Measurements on BaB6 (Pm-3m) find a volume of 11.11 Å³/atom (diffraction).
Task: estimate the PBEsol result for cubic BaB6 in Pm-3m, No. 221.
Answer: volume 11 Å³ per atom

Measurements on V2Mn2BaO8 (I41/acd) find a volume of 13.03 Å³/atom (diffraction).
Q: What does PBE+U give for rhombohedral V2Mn2BaO8 in R-3, No. 148?
A: The volume is 14 Å³ per atom.

Q: What does PET-MAD-S 1.6 (machine-learned potential) give for monoclinic ordered Sc0.5In0.5N in C2/m, No. 12 ((001)-plane biaxial strain: +1%)?
A: The volume is 12 Å³ per atom.

Q: What does rev-vdW-DF2 give for monoclinic PdPtSe3S in P2_1, No. 4 (ε_[010] = +3%, uniaxial)?
A: The volume is 22 Å³ per atom.

Q: What does LDA give for tetragonal Pb3NiP4 in I-42m, No. 121 ((100)-plane biaxial strain: +2%)?
A: The volume is 24 Å³ per atom.

Task: estimate the PET-OMat-S (machine-learned potential) result for CsCl-type ScMg (orthorhombic Pmma input geometry).
Answer: volume 23 Å³ per atom

Experimentally, SiC (R3m) has a volume of 10.33 Å³/atom (diffraction).
Q: What does GFN1-xTB (tight binding) give for 4H-SiC in P6_3mc, No. 186?
A: The volume is 11 Å³ per atom.

Task: estimate the SevenNet-l3i5 (machine-learned potential) result for rhombohedral Cu2RhPt in R3m, No. 160.
Answer: volume 14 Å³ per atom

Q: What does LAK give for cubic AlInO3 in Pm-3m, No. 221?
A: The volume is 10 Å³ per atom.

Task: estimate the PBEsol result for hexagonal Cu3Ge in P-6m2, No. 187.
Answer: volume 13 Å³ per atom

Q: What does MACE-MPA-0 (machine-learned potential) give for tetragonal NiPtFeMn in P4mm, No. 99 ((100)-plane biaxial strain: -1.5%)?
A: The volume is 13 Å³ per atom.

Q: What does PBE give for hexagonal Zn3Cs2N2Se in P6/mmm, No. 191?
A: The volume is 31 Å³ per atom.